First-principles data

rev-vdW-DF2 predicts that Mo₂STe₃ in P3̄m1, no. 164 (ε_biax = -0.75% in the (0001) plane) has an energy relative to the unstrained cell of 1.511 meV/atom and a mean in-plane stress, positive in tension of -1.303 GPa.
PBE+D3(BJ) gives intermetallic AgAu₂Bi in F4̄3m, no. 216 (cell parameters taken from AgAu₂Sn) a calculated band gap of 0.00 eV.
GGA-PBE gives intermetallic Ta₂VMn₃Ga₃ in Ima2, no. 46 a net magnetic moment of 0.44 μB/atom.
r²SCAN predicts that intermetallic Ag₃Pd₃Sn₂ in P6̄m2, no. 187 has a density of 10.58 g/cm³, a mean distance to the nearest neighbour of 2.862 Å, a lattice constant a of 5.857 Å, a lattice constant c of 4.651 Å and a mean distance from the Pd site to its 12 nearest neighbours of 2.898 Å.
optB88-vdW gives intermetallic Re₂AgGa in P4/mmm, no. 123 (remark: doubtful: it includes the strain energy of another functional's geometry) a formation energy of 0.72 eV/atom.
PET-OMat-S (machine-learned potential) predicts that MgRhAs2 in R3m has a lowest optical phonon at the zone centre (negative if imaginary) of 37.30 cm⁻¹.
PBE+D4 gives β-antimony(III,V) oxide (uniaxial strain ∥ [100]: +3%) an energy relative to the unstrained cell of 7.016 meV/atom and a uniaxial stress, positive in tension of 5.551 GPa.
DFT-LDA gives TiMoSTe₃ in P3m1, no. 156 (uniaxial strain ∥ [0001]: -2.25%) an energy relative to the unstrained cell of 1.935 meV/atom and a uniaxial stress, positive in tension of -1.160 GPa.
GGA-PBEsol gives a two-dimensional crystal of cadmium(II) bromide a mean in-plane Young's modulus of the sheet of 25.29 N/m.
PBE0@PBE predicts that a two-dimensional crystal of Sn₂SSe has an electron affinity of 2.83 eV.
GGA-PBEsol gives cadmium magnesium fluoride (CdMg₃F₈) in C2/m, no. 12 a volume of 11.9 Å³/atom.
GGA-PBEsol predicts that GeSiN₂O in Cm, no. 8 (ε_biax = +1% in the (001) plane) has a lattice constant a of 5.693 Å, a lattice constant b of 9.202 Å, a lattice constant c of 4.980 Å, a density of 3.685 g/cm³, a mean distance to the nearest neighbour of 1.717 Å and a shortest distance from N to its first shell of neighbours of 1.720 Å.
GGA-PBE predicts that β-tin(IV) nitride (ε_biax = +3% in the (0001) plane) has a volume of 17.9 Å³/atom.
r²SCAN predicts that Ga₃AlPAs₃ in Cm, no. 8 has a calculated band gap of 1.14 eV.
PW91 predicts that BaNi₂As₂O₈ in R3̄, no. 148 (cell parameters taken from BaNi₂P₂O₈) (remark: doubtful) has a mean electron effective mass of 4.83 m_e.
HSE06@PBE predicts that lanthanum yttrium oxide (La₄Y₂O₉) in C2/m, no. 12 (under 15 GPa pressure) has a calculated smallest direct gap of 5.641 eV.
HSE03 gives a two-dimensional crystal of InBCO (remark: doubtful) an ionization energy of 8.14 eV.
DFT-LDA predicts that barium zinc molybdenum oxide (Ba₂ZnMoO₆) in Fm3̄m, no. 225 has a volume of 12.7 Å³/atom.
GGA-PBE gives a two-dimensional crystal of molybdenum(IV) telluride (-2.4% equibiaxial in-plane strain) a lowest optical phonon at the zone centre (negative if imaginary) of 115.1 cm⁻¹.
EAM (force field) predicts that bcc elemental iron (ε_biax = -1% in the (001) plane) has a volume of 11.7 Å³/atom. As measured, unstrained Fe (Im-3m) has a volume of 11.70 Å³/atom (8 K, diffraction).
HSE03 gives YGdO3 in P3m1 (remark: doubtful: the k-points may have missed a band edge, or a crossing of bands) a calculated band gap of 5.53 eV.
DFT-LDA predicts that cupric bromide in P3̄m1, no. 164 has a density of states within about 0.2 eV of the Fermi level of 1.260 states/eV per atom, a mean Fermi velocity of 1.747 10⁵ m/s, a spin polarisation near the Fermi level of -55.11 % and a largest spin moment on one atom of 0.401 μB. When CuBr2 (C2/m) is measured, the ordered moment is 0.39 μB (for Cu, 1.8 K, neutron powder diffraction).
GGA-PBEsol predicts that K3LuI6 in Fm-3m (remark: doubtful) has a hole mass (harmonic mean over directions) of 1.318 m_e.
GGA-PBE gives CsLiTe2 in P63/mmc a density of 3.942 g/cm³, a mean distance to the nearest neighbour of 3.130 Å, a lattice constant a of 5.014 Å, a lattice constant c of 15.29 Å and a mean distance from the Cs site to its 6 nearest neighbours of 3.786 Å.
RPBE gives silver copper chloride (AgCuCl₂) in P3m1, no. 156 (ε_biax = +2.4% in the (0001) plane) (remark: without LO-TO splitting) a highest zone-center phonon frequency of 203 cm-1.
GGA-PBE gives niobium zirconium nitride (Nb₂Zr₂N₃) in I4/mmm, no. 139 a lattice constant a of 4.535 Å, a lattice constant c of 8.771 Å, a density of 7.553 g/cm³, a mean distance to the nearest neighbour of 2.184 Å, a shortest distance from Zr to its first shell of neighbours of 2.173 Å and a longest distance from Zr to its first shell of neighbours of 2.268 Å.
GGA-PBE predicts that lutetium gallium scandium oxide (Lu₂GaScO₆) in P6̄m2, no. 187 (uniaxial strain ∥ [11̄00]: +4.5%) has a calculated smallest direct gap of 2.993 eV.
GGA-PBEsol gives a two-dimensional crystal of aluminium monoselenide (uniaxial Δa/a0 = +0.75%, with a the shortest lattice vector) a mean electron effective mass of 0.33 m_e.
r²SCAN predicts that LiCrSi₂O₆ in C2/c, no. 15 has a largest spin moment on one atom of 2.880 μB. As measured, LiCrSi2O6 (P21/c) has an ordered moment of 2.06 μB (for Cr, by neutron diffraction).
optB88-vdW predicts that intermetallic TiIrCo₂ in P4/mmm, no. 123 (ε_biax = +1% in the (110) plane) has a calculated band gap of 0.00 eV.
r²SCAN predicts that silicon dioxide in C2/c, no. 15 has a calculated smallest direct gap of 6.382 eV. When SiO2 (P42/mnm) is measured, the optical gap is 8.75 eV (single crystal, 290 K, optical absorption threshold).
SevenNet-0 (machine-learned potential) gives MgZnGe₂O₆ in R3, no. 146 (uniaxial strain ∥ [0001]: +0.8%) an energy relative to the unstrained cell of 0.429 meV/atom and a uniaxial stress, positive in tension of 1.687 GPa.